DFT results

- Ag2BiPSr2 (11-20) surface in No. 156, 6.9 Å film: N12 ionization energy 3.66 eV
- KTlCl4 in I41/a, (101) surface, 12.6 Å film: DFT-LDA ionization energy 7.32 eV
- rutile germanium(IV) oxide (100) surface in No. 136, 6.6 Å film: HSE06@PBE ionization energy 9.82 eV
- AuCs2CuSe2 (010) surface in No. 12, 5.4 Å film: DFT (PBEsol) ionization energy 2.15 eV
- HfSr2Te4 (010) surface in No. 55, 13.1 Å film: DFT-LDA ionization energy 4.52 eV
- dithallium triselenide (010) surface in No. 15, 9.4 Å film: DFT (PBEsol) ionization energy 4.64 eV
- ordered In0.2Ga0.8As (010) surface in No. 8, 4.1 Å film: DFT (r2SCAN) ionization energy 5.44 eV
- PtSSe in No. 12, freestanding sheet, 4 layers: DFT-LDA ionization energy 5.48 eV
- ClSbSe in No. 12, freestanding sheet, 4 layers: HISS ionization energy 6.56 eV
- SrCaHgAs2 in Cmc21, (010) surface, 17.0 Å film: SG4 ionization energy 2.55 eV
- Y4N2S2Se in C2/m, (010) surface, 7.6 Å film: HISS ionization energy 5.35 eV
- AsKO6Se (11-20) surface in No. 149, 4.8 Å film: HSE12s ionization energy 8.23 eV
- Pb3Se4Sn2Te (11-20) surface in No. 160, 8.6 Å film: hybrid DFT (HSE06) ionization energy 4.79 eV
- Ag3PTe4 (110) surface in No. 31, 11.3 Å film: GAM ionization energy 4.82 eV
- IrAsTe, (010) film, about 12 Å thick, with S for the outermost Te: DFT (PBEsol) ionization energy 5.56 eV
- ScAlN2 in P3m1, (11-20) surface, 6.6 Å film: hybrid DFT (HSE06) ionization energy 5.20 eV
- Ca2ScSbO6 in P21/c, (010) surface, 11.3 Å film: DFT (r2SCAN) ionization energy 6.41 eV
- AuBa2Sb (110) surface in No. 225, 5.7 Å film: hybrid DFT (HSE06) ionization energy 3.03 eV
- N2OZr2 (100) surface in No. 139, 12.0 Å film: HLE16 ionization energy 5.75 eV
- PbFCl-type cerium(III) oxychloride (100) surface in No. 129, 4.0 Å film: DFT (r2SCAN) ionization energy 3.83 eV
- Li6S2Se (101) surface in No. 139, 7.9 Å film: vdW-DF ionization energy 5.13 eV
- BrMnSbSe2 (010) surface in No. 62, 7.9 Å film: HISS (remark: not the ground state) ionization energy 6.48 eV
- S6SnTiZr in No. 146, freestanding sheet, 2 layers: TASK (remark: doubtful: the cells may differ in a second way, such as a distortion that only some of them made, so their differences needn't come from the stated change) ionization energy 6.98 eV
- LaBiO4 in C2/c, (001) surface, 4.1 Å film: BLYP ionization energy 5.63 eV
- rutile tin(IV) oxide (101) surface, 10.7 Å film: SCAN ionization energy 7.50 eV [measured: SnO2 (rutile, P42/mnm): ionisation energy 8.5 eV]
- S2Sc2Se (100) surface in No. 71, 7.4 Å film: rev-vdW-DF2 ionization energy 5.35 eV
- FrLuSe2, slab cut parallel to the (11-20) plane, about 8 Å thick (on the ordered crystal's own axes), with Rb for the outermost Fr: hybrid DFT (HSE06) ionization energy 4.88 eV
- ordered Sn0.25Si0.25Ge0.5 (010) surface in No. 26, 21.3 Å film, hydrogen-capped: optB86b-vdW ionization energy 4.23 eV
- Mg2CdHgSe4 in Cm, (010) surface, 8.6 Å film: HISS+SOC ionization energy 6.72 eV
- Cs2SrSn2Se4 in C2/m, (010) surface, 8.5 Å film: DFT (PBEsol) (remark: doubtful: the cells may differ in a second way, such as a distortion that only some of them made, so their differences needn't come from the stated change) ionization energy 4.18 eV
- SSeW in No. 51, freestanding sheet, 4 layers: rVV10 ionization energy 5.10 eV
- AgFrS (010) surface in No. 63, 13.7 Å film: DFT (PBEsol) ionization energy 3.52 eV